First-principles data

Formula, Symmetry, System, lab value, Theory, Result
WCoB, Pnma, "(013) surface, no spin", -, r²SCAN, workfunction 4.75 eV
hexagonal Ca3BO3As, P63/mmc, -, -, r²SCAN+rVV10, theoretical density 3.16 g/cm^3; decomposition energy (negative if stable) -23 meV/atom; atomisation energy per atom 5.73 eV/atom
orthorhombic NiLuC2, Amm2, -, -, r²SCAN, K_0 178 GPa
Ti5S4, I4/m, (210) surface, -, r²SCAN, workfunction 3.40 eV
monoclinic Ti4CoS8, C2/m, -, -, "r²SCAN, at 300 K with vibrations", vibrationally corrected r²SCAN volume at 300 K 17.96 Å³/atom
tetragonal CuPd2Hf, I4/mmm, -, -, r²SCAN, theoretical density 12.42 g/cm^3; decomposition energy (negative if stable) 20 meV/atom; atomisation energy per atom 5.28 eV/atom; N(E_F) 0.37 per eV per atom
hexagonal Al3Nd2Si (20-21), P6/mmm, -, -, r²SCAN, surface energy σ 1.17 J m⁻²
bixbyite vanadium sesquioxide (110), -, -, -, r²SCAN, surface energy σ 1.34 J m⁻²
cubic V2CuS4, Fd-3m, -, -, r²SCAN, ΔH_f -1.00 eV/atom
CuPtF6, P-1, -, -, r²SCAN+U, theoretical density 6.39 g/cm^3; decomposition energy (negative if stable) -66 meV/atom
cubic cesium hexachloroplumbate(IV) (Cs2PbCl6), Fm-3m, -, -, r²SCAN+rVV10, K_0 15 GPa
cubic ZnTi3N, Pm-3m, "double counting: fixed, bands: pbesol, kelvin: 600", -, PBEsol+DMFT at 600 K with a fixed double counting, "percentage of magnetic-ion-derived states at the poorer edge of the DMFT gap E_g, reported as 0 if E_g is zero or set by a wide band 0.00 %"
rhombohedral VNbF6, R-3, -, -, r²SCAN+rVV10, magnetization M 0.50 Bohr magnetons per atom
trigonal Ti10GeSb6, P-31m, -, -, r²SCAN, magnetization M 0.00 Bohr magnetons per atom
monoclinic RhCuSr3O6 (11-1), C2/c, -, -, r²SCAN, surface energy σ 1.03 J m⁻²
cubic ZnMo6Si, Pm-3, -, -, r²SCAN, magnetization M 0.00 Bohr magnetons per atom
hexagonal InPdDy, P-62m, -, -, r²SCAN, mean atomic volume 21.6 Å³/atom
tetragonal Pd5Ni3, P4/mmm, -, -, "r²SCAN+DMFT at 600 K with a fixed double counting, paramagnetic", paramagnetic DMFT band gap 0.0 eV; maximum DMFT instantaneous local moment √⟨m_z²⟩ 1.06 μB; maximum persistent local magnetic moment along one axis in the paramagnetic state (DMFT) 0.63 μB
cubic calcium hexafluoroplumbate (CaPbF6), Fm-3m, -, -, AFQMC on the volume (with the RPA's size correction), auxiliary-field QMC bulk modulus B 56.6 GPa; AFQMC equilibrium volume 19.57 Å³/atom; AFQMC volume correction -2.3 %
RbMgI3, P63/mmc, -, -, r²SCAN+rVV10, computed electronic band gap 3.38 eV
MgPt3Ga2, P63/mmc, -, -, r²SCAN, shear modulus of elasticity 59 GPa; modulus of elasticity 157 GPa
cubic Sc4C3, I-43d, -, bulk modulus 157 GPa, r²SCAN+rVV10, K_0 122 GPa
monoclinic Nb2Se3, P21/m, -, volume 20.02 Å³/atom (diffraction), GGA-PBEsol, mean atomic volume 19.5 Å³/atom
Rb2LiVS4, Fddd, -, -, "an optimally tuned hybrid (PBE-based, with a spin-orbit correction)", computed energy difference ΔE_g between the smallest direct and fundamental band gaps using the optimally tuned (OT) hybrid 0.00 eV
Li2B2S5, Cmcm, (111) surface, -, r²SCAN, VBM depth below vacuum 5.81 eV
rhombohedral Ho2CTe, R-3m, -, -, r²SCAN+rVV10, mean atomic volume 21.6 Å³/atom
orthorhombic ZnSiAsP, I212121, -, -, r²SCAN+rVV10, theoretical density 4.14 g/cm^3; decomposition energy (negative if stable) 8 meV/atom; atomisation energy per atom 3.60 eV/atom
orthorhombic PdSeS, P212121, -, -, vdW-DF3-opt2, mean atomic volume 20.2 Å³/atom
Zr4Co4Si7, I4/mmm, "(100) surface, no spin", -, r²SCAN, workfunction 4.58 eV
Tb4Mg3Co2, P2/m, -, -, r²SCAN, mean atomic volume 24.1 Å³/atom
monoclinic Sc2MnSe2S2, Cm, -, -, r²SCAN, largest atom-resolved magnetic moment 4.30 μB; magnetization 0.00 T; energy gain of the FM state over the most stable alternative spin configuration -16 meV per magnetic atom
monoclinic sulfur hexafluoride, -, -, -, evGW0 from r²SCAN, evGW0 direct band gap 13.55 eV